| crystal | method | volume [Å^3/atom] | expt. |
|---|---|---|---|
| olivine Co2SiO4 | r²SCAN+U | 10.6 | volume = 10.51 Å³/atom (55 K, diffraction) |